YBiO<sub>3</sub> (space group R-3) by r²SCAN → shear modulus 29 GPa, Young's modulus 69 GPa
Nb7In2C6 (space group R-3m) by r²SCAN → magnetic moment 0.0 μB per atom
K2Na12Li (space group P42/mnm) by r²SCAN → volume 41 Å³ per atom
TiVO<sub>4</sub>(011) (space group P2<sub>1</sub>/m) by r2SCAN+rVV10 → surface energy 0.8 J/m²
LiCuGaAlS4 (space group P2221), P on S's site by the study of a defect (r2SCAN+rVV10, against HSE06's band edges) → defect's formation energy in mid-gap, under the growth that favours it 0.43 eV, peak energy of the acceptor's emission 1.83 eV
LaTeI (space group Pnma), Sb on Te's site by r2SCAN+rVV10, against HSE06's band edges → dopant acceptor level above the valence-band top 1.14 eV, defect's deepest level, from the nearer band edge 1.14 eV
Bi3SbSe6 (space group Pmc21) by r2SCAN+rVV10 → shear modulus 12 GPa, Young's modulus 33 GPa
Cu<sub>2</sub>V<sub>4</sub>O<sub>11</sub> (space group C2/m), element: Cu, temperature: 600, vacancies: 0 by PET-MAD corrected by r2SCAN+U, by classical dynamics (remark: an upper limit) → log tracer diffusion coefficient of Cu (or its upper limit) at 600 K in the perfect crystal -7.59 log₁₀ of cm²/s, log10 of Cu's ionic conductivity (or its upper limit) at 600 K in the perfect crystal, in dynamics under a potential corrected by DFT -3.11 S/cm
Ca<sub>7</sub>BeMn<sub>8</sub>Te<sub>8</sub>O<sub>48</sub>(01-11) (space group P3) by r²SCAN → surface energy 1.0 J/m²
CaLu<sub>2</sub>O<sub>4</sub> (space group Cmcm) by r²SCAN → density 8.08 g/cm³, energy above competing phases 44 meV/atom, cohesive energy 6.79 eV/atom; vs lab value: CaLu2O4 (CaFe2O4 type, Pnma): density 8.09 g/cm³ (single crystal, X-ray diffraction)
B<sub>3</sub>As<sub>2</sub>P (space group Cmc2<sub>1</sub>) by HSE06+D3 → magnetic moment 0.0 μB per atom
Be<sub>9</sub>C<sub>3</sub>N<sub>2</sub> (space group I-4m2), V<sub>N</sub><sup>×</sup> by r²SCAN → change of the net moment by a vacancy 1 μB
BaLa3Ga4 (space group Pmmn) by r2SCAN+rVV10 → shear modulus 17 GPa, Young's modulus 43 GPa
θ-Al2O3 (space group C2/m) by r²SCAN → volume 9 Å³ per atom; vs lab value: volume 9.37 Å³/atom (diffraction)
GeSb(PO<sub>4</sub>)<sub>3</sub> (space group R-3) by HSE06 → computed band gap 5.4 eV
Ga<sub>3</sub>SbBr<sub>6</sub> (space group P2<sub>1</sub>) by r2SCAN+rVV10 → energy above competing phases 35 meV/atom